Compound; Space group; System; Theory; Remark; Result; expt.
Ga₂AlP₃; Cm, monoclinic; +1% (010) biaxial strain; PET-OMAD-S (machine-learned potential); -; volume 20.5 Å³ per atom; -
AgC₂N₃ (silver dicyanamide); Pnma, orthorhombic; external pressure of 6 GPa; r2SCAN; -; electron effective mass 0.71 electron masses; -
HgTaNi₂; P4/mmm, tetragonal; -; HSE06; -; lowest optical phonon at the zone centre (negative if imaginary) 72.11 cm⁻¹; -
In₂Au₄SbBi; Cmme, orthorhombic; -; PBEsol; -; "density 12.18 g/cm³; mean distance to the nearest neighbour 2.805 Å; lattice constant a 8.339 Å; lattice constant b 11.34 Å; lattice constant c 7.775 Å"; -
scheelite yttrium niobate; -; external pressure of 2 GPa; PBEsol; -; computed smallest direct gap 4.020 eV; YNbO4 (C2/c) at ambient pressure: band gap 4.1 eV (powder, absorption edge and luminescence excitation)
CoPt₄; R3̄m, rhombohedral; 120° spin spiral; SOGGA; -; "largest spin moment on one atom 1.711 μB; energy relative to the parallel start 251.2 meV per Co atom"; -
Ac₂SiCl₂; P3̄m1, trigonal; -; SCAN0; -; computed smallest direct gap 1.873 eV; -
BaRu₂AsP; I4mm, tetragonal; -; PET-OMAD-S (machine-learned potential); -; formation energy -0.82 eV per atom; -
InAl6As3Sb4; R3m; -; MACE-MPA-0 (machine-learned potential); -; "shear modulus (Hill average) 23.99 GPa; Young's modulus (Hill average) 62.77 GPa; elastic constant C11 89.35 GPa; elastic constant C12 36.50 GPa; elastic constant C13 34.21 GPa; elastic constant C33 103.0 GPa"; -
Ti₂Al₂C₃; C2/m, monoclinic; cell parameters taken from Hf₂Al₂C₃; r2SCAN; -; computed band gap 0.00 eV; -
Co₄Pt₃; I4/mmm, tetragonal; -; MACE-MPA-0 (machine-learned potential); doubtful: the cell is unstable against strain in DFT; "elastic constant C44 121.2 GPa; Poisson's ratio (Hill average) 0.308; longitudinal speed of sound in a polycrystal 5.084 km/s; transverse speed of sound in a polycrystal 2.676 km/s; elastic Debye temperature 376.9 K"; -
Li2Si3O7; Pbcm; +1.6% uniaxial strain along [100]; r2SCAN+rVV10; doubtful; hole mass (harmonic mean over directions) 4.387 m_e; -